{"compound": "monoclinic Pd5Sn", "space_group": "C2, #5", "method": "mBEEF", "V/N [Å^3/atom]": 15.4}
{"compound": "rock-salt InAs", "space_group": "Fm-3m, #225", "system": "-1.5% [110] uniaxial strain", "method": "PET-MAD-S 1.6 (machine-learned potential)", "V/N [Å^3/atom]": 22.9, "lab value": "unstrained InAs (F-43m): volume = 27.79 Å³/atom (diffraction)"}
{"compound": "trigonal ScGaAl2N4", "space_group": "P3m1, #156", "system": "P = 3 GPa", "method": "PET-OMat-S (machine-learned potential)", "V/N [Å^3/atom]": 11.7}
{"compound": "orthorhombic Na3BaCa2P2Sb", "space_group": "Amm2, #38", "method": "r2SCAN", "V/N [Å^3/atom]": 26.5}
{"compound": "orthorhombic La2Br4ICl", "space_group": "Amm2, #38", "method": "PBEsol", "V/N [Å^3/atom]": 32.2}
{"compound": "wolframite-type ScTaO4", "system": "-1% [010] uniaxial strain", "method": "HSE12s+SOC", "V/N [Å^3/atom]": 11.4}
{"compound": "tetragonal CaZrIr2", "space_group": "P4/mmm, #123", "system": "-1.5% (001) biaxial strain", "method": "r2SCAN", "V/N [Å^3/atom]": 18.5}
{"compound": "tetragonal TiMoSi4", "space_group": "P4/mmm, #123", "method": "WC", "V/N [Å^3/atom]": 13.7}
{"compound": "tetragonal LiAgIn2S4", "space_group": "I-4, #82", "method": "AM05", "V/N [Å^3/atom]": 23.8}
{"compound": "tetragonal Pt8NiPd", "space_group": "P4/m, #83", "system": "+0.8% (001) biaxial strain", "method": "r2SCAN", "V/N [Å^3/atom]": 14.9}
{"compound": "orthorhombic Ga2GeO5", "space_group": "Cmcm, #63", "method": "HSE06", "V/N [Å^3/atom]": 10.7}
{"compound": "Zr3S5Te", "space_group": "P3m1", "system": "at 6 GPa", "method": "GFN1-xTB (tight binding)", "remark": "doubtful: it relaxed to a cell whose proportions differ from the given one's by over 8%", "V/N [Å^3/atom]": 20.3}